TM predicts that orthorhombic SiCO4 (C2221) has a volume of 10 Å³ per atom. r²SCAN+SOC gives V5MoSi2 (P-4m2) a formation energy of -0.5 eV per atom. DFT-HSE06 predicts that CaPdAgGa (R3m) has a computed band gap of 0.0 eV. DFT-PBEsol gives tetragonal Li2BaAsP (I4mm) (remark: doubtful: the gap is so narrow that the bands may be crossed or inverted) a computed band gap of 0.1 eV. DFT-PBEsol predicts that tetragonal Ta2MnFeRu4 (I4/mmm) has a formation energy of -0.2 eV per atom. mBEEF predicts that rock salt strontium oxide (Fm-3m) (uniaxial strain ε = +1.5% along [001]) has a volume of 18 Å³ per atom. As measured, unstrained SrO (Fm-3m) has a volume of 17.18 Å³/atom (diffraction). DFT-PBEsol predicts that orthorhombic SrCaMg4Si2Sn2 (Amm2) has a lowest optical phonon at the zone centre (negative if imaginary) of 61.80 cm⁻¹. HISS gives orthorhombic Sn2Si2CGe3 (Pmm2) a volume of 21 Å³ per atom. WC gives tetragonal ZrNi2Si2 (I4/mmm) (under 7.5 GPa) a density of states within about 0.2 eV of the Fermi level of 0.593 states/eV per atom. HISS gives rhombohedral Hf2GaN (R-3m) a density of states within about 0.2 eV of the Fermi level of 0.283 states/eV per atom and a mean Fermi velocity of 6.334 10⁵ m/s. DFT-PBEsol predicts that orthorhombic LaAlTa2O8 (Imm2) has a lowest optical phonon at the zone centre (negative if imaginary) of 36.17 cm⁻¹, a mean electronic relative permittivity of 4.842 and a long-wavelength refractive index (mean over directions) of 2.200. DFT-PBEsol predicts that cubic LaYIr4 (F-43m) has a lowest optical phonon at the zone centre (negative if imaginary) of 55.00 cm⁻¹.